Computed values

DD-PBE0 run on SNF3 in Pnma, #62, under 6 GPa pressure finished: calculated minimum direct band gap = 8.974 eV
DSH run on ordered NaSe0.5S0.5 in P63mc, #186, under biaxial strain of -1.6% in the (10-10) plane finished: calculated minimum direct band gap = 2.538 eV
HSE06 hybrid DFT run on Cd4HgTe2Se3 in Cm, -1.5% biaxial strain in the (100) plane finished: calculated minimum direct band gap = 0.566 eV
DFT-LDA run on SnZnSSe in P3m1, #156, under biaxial strain of +3% in the (0001) plane finished: calculated minimum direct band gap = 0.457 eV
r2SCANh run on CaSnN2 in P4/nmm, #129 finished: calculated minimum direct band gap = 2.261 eV, optical transition energy (median) = 6.897 eV; vs experimental value: CaSnN2 (R-3m): band gap = 2.3 eV (UV-vis diffuse reflectance)
r2SCAN meta-GGA run on silver aluminium sulfide in R-3m, #166 finished: calculated minimum direct band gap = 2.576 eV; vs experimental value: AgAlS2 (I-42d): band gap = 3.19 eV (the energy of the direct band-edge exciton, at 300 K, by thermoreflectance spectroscopy, on a single crystal)
GW (G₀W₀@r2SCAN) run on chalcopyrite copper gallium sulfide, uniaxial strain ∥ [100]: +1.5%, transverse dimensions constant finished: calculated minimum direct band gap = 1.602 eV; vs experimental value: unstrained CuGaS2 (chalcopyrite, I-42d): band gap = 2.4 eV (300 K)
r2SCAN+rVV10 run on C12H12N2Te2 in P-1, #2, under 2 GPa pressure finished: calculated minimum direct band gap = 1.355 eV